Calculated properties

MgY2Rh3 (space group P-3m1)
functional: rev-vdW-DF2
DOS within ~0.4 eV of EF: 0.358 states/eV per atom

NbFe4B2 (space group Cmmm), (100) surface, 5.0 Å film
functional: HSE06 hybrid DFT
DOS within ~0.2 eV of EF: 0.422 states/eV per atom
spin polarization around the Fermi energy: 3.35 %
maximum local spin moment: 3.025 μ_B

alpha-Cu3V2O8, Be-on-Cu substitution (Be_{Cu}) (5-fold site), substituted fraction x = 1/6
functional: HSE06 hybrid DFT
calculated widest DOS gap near the Fermi level EF: 2.823 eV
calculated HOMO-LUMO gap: 2.823 eV
total spin moment ms of the cell: 5 μ_B
maximum local spin moment: 0.771 μ_B
experiment: undoped Cu3V2O8 (P-1): band gap = 2.18 eV (powder, diffuse reflectance)

clinohedrite (CaH2ZnSiO5), neutral O self-interstitial (O_{i}), vs. pure elements, 40 atoms/cell
functional: DFT (PBEsol)
energy of formation: 1.25 eV

cubic perovskite KCuF3, neutral F vacancy (V_{F}), 40-atom host supercell
functional: HISS
DOS within ~0.4 eV of EF: 0.260 states/eV per atom

MoCo3Ge4 (space group R3)
functional: PET-OMat-S (machine-learned potential)
bulk modulus B0: 151 GPa

ordered Al0.5Ga0.5P0.5Sb0.5 (space group Pm)
functional: HSE06 hybrid DFT
calculated band gap Eg: 0.72 eV

Sr3Pd3Si (space group P-1), neutral Pd vacancy (V_{Pd}) (next to 3 Si), vs. pure elements, 28 atoms/cell
functional: r2SCAN meta-GGA
energy of formation: 2.05 eV

CaMgLa2 (space group P4mm), (110) face, 7.8 Å slab
functional: DFT-LDA
remark: doubtful
DOS within ~0.2 eV of EF: 1.391 states/eV per atom

LaHfRh2 (space group P4/mmm), (110) face, 4.6 Å slab
functional: HSEsol
work function Φ: 3.27 eV

TaRhCuGa (space group F-43m), (110) face, 6.5 Å slab
functional: HSE06 hybrid DFT
calculated band gap Eg: 0.00 eV

PtNi3Ge2 (space group P4mm), Ga substituting for Ge (next to 5 Ni and 4 Pt), 12.5% Ga
functional: HSE06 hybrid DFT
DOS within ~0.4 eV of EF: 0.132 states/eV per atom